Calculated properties

ruthenium zinc silicide RuZn2Si [P63/mmc, no. 194] | PET-OMat-S (machine-learned potential) | volume 15 Å³/atom
RuSn4 intermetallic [Ccce, no. 68] | PET-OMAD-S (machine-learned potential) | volume 23 Å³/atom
Hg3MgSTe3 [Cm, no. 8] | GGA-PBEsol | volume 32 Å³/atom
In3Ga intermetallic [Fmmm, no. 69] | MACE-MPA-0 (machine-learned potential) | volume 25 Å³/atom
Rh7Pt2 intermetallic [P-31m, no. 162] | GGA-PBEsol | volume 14 Å³/atom
In2TaNbO8 [P2] | r²SCAN | volume 12 Å³/atom
indium gallium yttrium nitride InGa2Y3N6 [Amm2, no. 38] | r²SCAN | volume 15 Å³/atom
zinc monoselenide (ZnSe) [P42/mnm, no. 136] | GGA-PBEsol | volume 24 Å³/atom; vs expt.: ZnSe (F-43m): volume 22.76 Å³/atom (diffraction)
Ca2Pd2In intermetallic [C2/c, no. 15] | PET-OMAD-S (machine-learned potential) | volume 22 Å³/atom
Ta10CuPd intermetallic [P-1, no. 2] | PET-OMat-S (machine-learned potential) | volume 18 Å³/atom
CdCu2SiSe3Te [Cm, no. 8] | HSE | volume 24 Å³/atom
CaTi2In2Ga2 intermetallic [Imm2, no. 44] | r2SCAN+SOC | volume 20 Å³/atom
Mg6Sn5Bi intermetallic [Immm, no. 71] | PET-OMat-S (machine-learned potential) | volume 25 Å³/atom
YFe4Si2 [P42/mnm] | r²SCAN (remark: doubtful: it relaxed to a cell whose proportions differ from the given one's by over 8%) | volume 14 Å³/atom
NbV5Ni2 intermetallic [P-4m2, no. 115] | HSE | volume 13 Å³/atom
RbNaTlBi intermetallic [R3m, no. 160] | r²SCAN | volume 39 Å³/atom
copper cadmium tin selenide (Cu2CdSnSe4) [Fmm2, no. 42] | GGA-PBEsol | volume 24 Å³/atom; vs expt.: Cu2CdSnSe4 (I-42m): volume 24.26 Å³/atom (diffraction)
PtPd2Ti3Ge2Si [Amm2, no. 38] | r²SCAN | volume 15 Å³/atom
Ti3Fe5RuGe3 [Imm2] | BEEF-vdW | volume 13 Å³/atom
Yb2Pd5Pt intermetallic [I4/mmm, no. 139] | r²SCAN | volume 17 Å³/atom
W3SeO12 [C2] | r²SCAN | volume 11 Å³/atom
USbBi [P4/nmm, no. 129] | PET-OMat-S (machine-learned potential) | volume 29 Å³/atom
Fr2TeS2 [Cmc21, no. 36] | GGA-PBEsol | volume 36 Å³/atom
MnCo4AgTe5Se3 [Cm, no. 8] | r²SCAN | volume 22 Å³/atom
GaIn5N2As4 [Cm, no. 8] | r²SCAN | volume 23 Å³/atom
HfZr4Al [Amm2] | r²SCAN | volume 22 Å³/atom
VGeO4 [I41md, no. 109] | r²SCAN | volume 10 Å³/atom
ZrBi intermetallic [P213, no. 198] | PET-OMAD-S (machine-learned potential) | volume 24 Å³/atom; vs expt.: ZrBi (Cmcm): volume 24.80 Å³/atom (293 K, diffraction)
magnesium cadmium mercury sulfide MgCd2Hg2S5 [I-4m2, no. 119] | PET-OMat-S (machine-learned potential) | volume 26 Å³/atom
ZrMo3Hf2Ta2C4N4 [C2/m] | GGA-PBEsol | volume 11 Å³/atom
titanium vanadium silicide TiVSi4 [C2/m, no. 12] | r2SCAN+rVV10 | volume 13 Å³/atom
Ni4Zr3Ge2Si2 [Immm, no. 71] | GAM | volume 14 Å³/atom